First-principles data

PBE0 predicts that K₄Se₃S (space group P3m1, No. 156) has a calculated E_g^dir of 2.781 eV, a Voigt–Reuss–Hill shear modulus of 9.19 GPa, a Young's modulus (Voigt–Reuss–Hill average) of 23.00 GPa, an elastic tensor component C11 of 34.00 GPa, an elastic tensor component C12 of 16.16 GPa and an elastic tensor component C13 of 6.95 GPa. r2SCAN+D3(BJ) predicts that AuBrCl (space group P2₁/m, No. 11) (remark: without LO-TO splitting) has a highest optical phonon frequency at Γ of 247 cm^-1. DFT-PBEsol gives Zn₄CdS₅ (space group I4̄m2, No. 119) (remark: without LO-TO splitting) a highest optical phonon frequency at Γ of 328 cm^-1. PBEsol+U gives SmRh₃B (space group Pm3̄m, No. 221) (remark: doubtful: the cells may be in different spin or electronic states, so their differences needn't come from the stated change) a magnetic moment of 1.00 μB/atom. DFT-PBEsol predicts that SrZn₂Cl₂F₄ (space group Cm, No. 8) has a ΔE_f of -2.39 eV per atom. DFT-PBEsol predicts that CaPtCN (space group P4/nmm, No. 129) (remark: without LO-TO splitting) has a highest optical phonon frequency at Γ of 1439 cm^-1. DFT-PBEsol predicts that Pt₅Cd (space group Cmmm, No. 65) has a Θ_D (elastic) of 259.2 K. DFT-HSE06 gives CdSnO₃ (space group C2/m, No. 12) a calculated E_g^dir of 2.382 eV. Measurements on CdSnO3 (Pnma) find an optical gap of 3.0 eV (at an unstated temperature). DFT (LDA) gives Ga₄SnO₈ (space group C2/m, No. 12) (remark: doubtful) a hole effective mass (harmonic mean over directions) of 2.846 m0. DFT-PBEsol gives ScInN₂ (space group P2/m, No. 10) an orientationally averaged refractive index in the long-wavelength limit of 3.067. DFT-r2SCAN predicts that KNaLi₂Be₄P₄ (space group C2/m, No. 12) has an average electron effective mass of 0.45 m0. DFT-PBEsol gives La₂YScO₆ (space group R3, No. 146) (remark: doubtful) an average electron effective mass of 0.72 m0. DFT-PBEsol gives Ca2SnS3 (space group P-3m1) a calculated E_g^dir of 1.535 eV. r2SCAN+rVV10+SOC predicts that InGaAl₂N₄ (space group R3m, No. 160) has a calculated band gap E_g of 1.42 eV. DFT-r2SCAN gives In₂AuBi₃ (space group Cm, No. 8) a bulk modulus of 51 GPa. SCAN+rVV10 predicts that AlZr (space group P4/nmm, No. 129) has a calculated band gap E_g of 0.00 eV. As measured, AlZr (Cmcm) has a band gap of 0 eV (metallic, no gap).